Computed values

| Formula | Space group | System | Functional | Remark | Volume [Å³/atom] | experiment |
|---|---|---|---|---|---|---|
| MnFePtNi5 | P4/mmm | -1% biaxial strain in the (100) plane | PBEsol | - | 11.4 | - |
| tetragonal CoGa<sub>5</sub>Ti | P4/mmm | pressurized to 6 GPa | CHGNet 0.3.0 (machine-learned potential) | - | 14.6 | - |
| tetragonal C<sub>3</sub>Ge<sub>2</sub>Si<sub>5</sub> | I-4m2 | ε<sub>biax</sub> = -1.5% in the (001) plane | SevenNet-0 (machine-learned potential) | doubtful: it relaxed to a cell whose proportions differ from the given one's by over 8% | 13.8 | - |
| alpha′-Ag<sub>3</sub>In | Pm-3m | - | PBE | - | 19.0 | volume 17.79 Å³/atom (diffraction) |
| orthorhombic F<sub>3</sub>La | Pnma | -0.5% uniaxial deformation along [100] | PET-OMat-S (machine-learned potential) | - | 14.6 | unstrained F3La (P-3c1): volume 13.69 Å³/atom (diffraction) |
| diamond (C) | - | ε<sub>biax</sub> = -1% in the (001) plane | PBE+D4 | - | 5.5 | unstrained C (Fd-3m): volume 5.67 Å³/atom (293 K, diffraction) |
| zinc-blende TeZn | - | ε<sub>biax</sub> = -0.5% in the (001) plane | PBE+D3 | - | 28.7 | unstrained TeZn (F-43m): volume 28.22 Å³/atom (diffraction) |
| SrPbTi2O6 | P4/mmm | +2.25% biaxial strain in the (001) plane | PBE | - | 12.7 | - |